Within PBE, N substituting for S in zinc-blende ZnS [F-43m] (25% N) is found to have a lattice parameter along the a axis of 5.218 Å, an average distance from the dopant site to its 4 nearest neighbors of 1.981 Å and a relative change in volume per atom of -12.12 %. Substitutional Sb on the Se site (Sb(Se)) (site 3 of 4) in TiSnSe4 [P3m1] (1-in-16 replacement) was studied in r2SCAN+D3(BJ), where its lattice parameter along the a axis equals 3.718 Å, its unit-cell edge length c equals 12.21 Å, its average distance from the dopant site to its 3 nearest neighbors equals 2.829 Å and its relative change in volume per atom equals -0.222 %. Substitutional Ni on the Pt site (Ni(Pt)) in Mg2PtSi [P6_3/mmc] (1-in-8 replacement) was studied in LDA, where its lattice parameter along the a axis equals 4.225 Å, its unit-cell edge length c equals 8.391 Å, its average distance from the dopant site to its 3 nearest neighbors equals 2.350 Å and its relative change in volume per atom equals -1.008 %. Within PBEsol, substitutional N on the O site (N(O)) (6-fold site) in A-type scandium(III) oxide (11.1% N substitution) is found to have a lattice parameter along the a axis of 3.363 Å, a unit-cell edge length c of 5.534 Å, an average distance from the dopant site to its 6 nearest neighbors of 2.385 Å and a relative change in volume per atom of 0.669 %. InMnO3 [P6_3/mmc] was studied in PBEsol (remark: not the ground state), where its lattice parameter along the a axis equals 3.356 Å and its unit-cell edge length c equals 11.74 Å. Substitutional Al on the Ge site (Al(Ge)) (site 1 of 2) in Ge2SbAuTe5 [P3m1] (1-in-8 replacement) was studied in rVV10, where its lattice parameter along the a axis equals 4.290 Å, its unit-cell edge length c equals 16.49 Å, its average distance from the dopant site to its 6 nearest neighbors equals 2.904 Å and its relative change in volume per atom equals 0.075 %. Within PBEsol, substitutional Zn on the In site (Zn(In)) (4-fold site) in In2GaAlO6 [Cm] (1-in-6 replacement) is found to have a lattice parameter along the a axis of 12.66 Å, a lattice constant b of 3.179 Å, a unit-cell edge length c of 5.931 Å, an average distance from the dopant site to its 4 nearest neighbors of 1.907 Å and a relative change in volume per atom of 1.125 %. Within r2SCAN+D3(BJ), VOCl [Pmmn] is found to have a lattice parameter along the a axis of 3.321 Å, a lattice constant b of 3.750 Å, a unit-cell edge length c of 7.855 Å, a crystal density of 3.477 g/cm3, an average distance from each atom to its closest neighbor of 2.097 Å and an average interlayer spacing of 7.855 Å. Experiment gives it a = 3.78, b = 3.3, c = 7.91 Å (orthorhombic layered oxyhalide (FeOCl type), on the paper's own axes) and a density of 3340 kg/m³ (298 K). Within PBE+D3(BJ), Sn2TeSSe2 [P2/m] is found to have a lattice parameter along the a axis of 6.702 Å, a lattice constant b of 3.869 Å, a unit-cell edge length c of 12.09 Å, a crystal density of 5.879 g/cm3, an average distance from each atom to its closest neighbor of 2.719 Å and a β angle of the conventional unit cell of 90.79 °. Within PBEsol, substitutional Cu on the Au site (Cu(Au)) (6-fold site) in Au2Pb [C2/m] (+2.4% biaxial strain in the (110) plane, 1/24 doping) (remark: doubtful: the cells may differ in a second way, such as a distortion that only some of them made, so their differences needn't come from the stated change) is found to have a lattice parameter along the a axis of 9.820 Å, a unit-cell edge length c of 5.417 Å, an average distance from the dopant site to its 6 nearest neighbors of 2.642 Å and a relative change in volume per atom of -1.054 %. hexagonal gadolinium(III) oxide was studied in LDA, where its lattice parameter along the a axis equals 3.679 Å, its unit-cell edge length c equals 5.751 Å, its crystal density equals 8.929 g/cm3, its average distance from each atom to its closest neighbor equals 2.281 Å and its shortest interatomic distance equals 2.213 Å. In experiments on Gd2O3 (Ia-3), the density is 7630 kg/m³, or 7.63 g/cm³. Within PBEsol, Si substituting for Mg in hcp Mg [P63/mmc] (6.25% Si) is found to have a lattice parameter along the a axis of 3.123 Å, a unit-cell edge length c of 5.122 Å, an average distance from the dopant site to its 12 nearest neighbors of 3.080 Å and a relative change in volume per atom of -3.402 %. Within PBE+D3(BJ), substitutional Mo on the Nb site (Mo(Nb)) in SbNbS4 [P-6m2] (1-in-4 replacement) is found to have a lattice parameter along the a axis of 3.400 Å, a unit-cell edge length c of 12.04 Å, an average distance from the dopant site to its 6 nearest neighbors of 2.450 Å and a relative change in volume per atom of -0.355 %. Within PBEsol, Cd4ZnS3Se2 [R3m] is found to have a lattice parameter along the a axis of 4.119 Å and a unit-cell edge length c of 50.99 Å. A two-dimensional crystal of VSnS4 was studied in PBEsol, where its lattice parameter along the a axis equals 3.407 Å, its lattice constant b equals 6.219 Å, its average distance from each atom to its closest neighbor equals 2.400 Å, its thickness between the outermost atoms equals 2.869 Å and its average distance from V to its 6 nearest neighbors equals 2.378 Å. WMoSe3Te [P3m1] was studied in PBE+D3(BJ), where its lattice parameter along the a axis equals 3.331 Å and its unit-cell edge length c equals 13.02 Å.